Calculated properties

Q: What does TM give for orthorhombic Ba$_2$O$_3$Sr (No. 63) (pressure: 3 GPa)?
A: The mean atomic volume is 18.5 Å^3/atom.

Task: estimate the DFT (r2SCAN) result for trigonal SSe$_7$Zn$_8$ (No. 156).
Answer: mean atomic volume 22.4 Å^3/atom

Q: What does PET-OMAD-S (machine-learned potential) give for cubic Ba$_2$HfO$_6$Sc (No. 225)?
A: The mean atomic volume is 14.3 Å^3/atom.

Q: What does DFT-PBEsol give for tetragonal NiTa$_2$V (No. 123)?
A: The mean atomic volume is 14.6 Å^3/atom.

Task: estimate the r2SCAN+D3(BJ) result for InSe (R-3m).
Answer: mean atomic volume 29.7 Å^3/atom

Task: estimate the OFR2 result for rhombohedral Ga$_4$HgP$_4$Te (No. 160) ((0001) in-plane biaxial strain of -3.6%).
Answer: mean atomic volume 21.2 Å^3/atom

Q: What does HISS+SOC give for LaSnN (P4/nmm)?
A: The mean atomic volume is 26.3 Å^3/atom.

Q: What does DFT-PBEsol give for hexagonal LaPtZn (No. 187)?
A: The mean atomic volume is 21.6 Å^3/atom.

Task: estimate the DFT-PBEsol result for BrNaO6Ra2 (Fm-3m, cubic).
Answer: mean atomic volume 14.3 Å^3/atom

Q: What does optB88-vdW give for tetragonal OTl (No. 139)?
A: The mean atomic volume is 21.8 Å^3/atom.

Q: What does r2SCAN+SOC give for Sr2Ru2NiIrAs4 (C222) (-2.4% biaxial strain in the (010) plane)?
A: The mean atomic volume is 19.3 Å^3/atom.

Task: estimate the DFT-PBEsol result for trigonal CsF$_6$LiPd (No. 149).
Answer: mean atomic volume 17.5 Å^3/atom

Task: estimate the vdW-DF2 result for Bi4Te4SeS (P2/m).
Answer: mean atomic volume 37.0 Å^3/atom

Task: estimate the DFT (r2SCAN) result for tetragonal Al$_2$AuNb (No. 123).
Answer: mean atomic volume 16.1 Å^3/atom

Q: What does DFT (r2SCAN) give for rhombohedral Al$_7$As$_2$Sb$_5$ (No. 160)?
A: The mean atomic volume is 27.5 Å^3/atom.

Task: estimate the PET-OMAD-S (machine-learned potential) result for hexagonal BNaRh$_3$ (No. 191).
Answer: mean atomic volume 13.6 Å^3/atom

Measurements on NbNi3 (I4/mmm) find a volume of 12.14 Å³/atom (diffraction).
Task: estimate the DFT (LDA) result for γ''-NbNi$_3$.
Answer: mean atomic volume 11.7 Å^3/atom

Task: estimate the MACE-MPA-0 (machine-learned potential) result for L21 Co$_2$FeGe ([111] axis strained uniaxially by +1.6%).
Answer: mean atomic volume 11.9 Å^3/atom

Task: estimate the DFT (r2SCAN) result for monoclinic Cu$_2$SnY$_2$ (No. 10).
Answer: mean atomic volume 21.2 Å^3/atom

Q: What does DFT-PBEsol give for tetragonal F$_2$Fe$_2$OPb$_2$S$_2$ (No. 139) (pressure: 6 GPa)?
A: The mean atomic volume is 14.5 Å^3/atom.

Task: estimate the TM result for hexagonal niobium diboride.
Answer: mean atomic volume 9.1 Å^3/atom

Task: estimate the PET-MAD-S 1.6 (machine-learned potential) result for rhombohedral Cd$_3$Hg$_2$S$_5$ (No. 160).
Answer: mean atomic volume 25.7 Å^3/atom

Experiment gives unstrained Pd3V (I4/mmm) a volume of 14.34 Å³/atom (diffraction).
Task: estimate the MEAM (force field) result for L12 Pd$_3$V ((111) in-plane biaxial strain of +0.8%) (remark: not the ground state).
Answer: mean atomic volume 14.6 Å^3/atom

Task: estimate the BEEF-vdW result for monoclinic Co$_2$In$_3$Ni (No. 12).
Answer: mean atomic volume 16.3 Å^3/atom

Q: What does PET-OMat-S (machine-learned potential) give for tetragonal CrHf$_2$In (No. 123) ([100] axis strained uniaxially by +0.8%)?
A: The mean atomic volume is 19.3 Å^3/atom.

Q: What does DFT-PBEsol give for SnHgSe2 (R3m)?
A: The mean atomic volume is 24.5 Å^3/atom.

Task: estimate the DFT (r2SCAN) result for tetragonal Al$_7$La$_2$Mg (No. 115).
Answer: mean atomic volume 21.8 Å^3/atom

Q: What does hybrid DFT (HSE06) give for In6N2P2SbAs (P1)?
A: The mean atomic volume is 23.4 Å^3/atom.

In experiments on BaFeO3 (R3m) at ambient pressure, the volume is 13.08 Å³/atom (293 K, diffraction).
Q: What does PET-OMat-S (machine-learned potential) give for cubic BaFeO3 (Pm-3m) (at 1.5 GPa)?
A: The mean atomic volume is 12.9 Å^3/atom.

Q: What does PET-MAD-S 1.6+D3(BJ) (machine-learned potential) give for Cs2RbKF4 (P2/m)?
A: The mean atomic volume is 23.3 Å^3/atom.

Task: estimate the r2SCAN-L result for hexagonal B$_2$Rh$_3$Sc (No. 191).
Answer: mean atomic volume 12.7 Å^3/atom

Q: What does hybrid DFT (HSE06) give for tetragonal Co$_2$GaHf (No. 123) ((001) in-plane biaxial strain of +3%)?
A: The mean atomic volume is 13.7 Å^3/atom.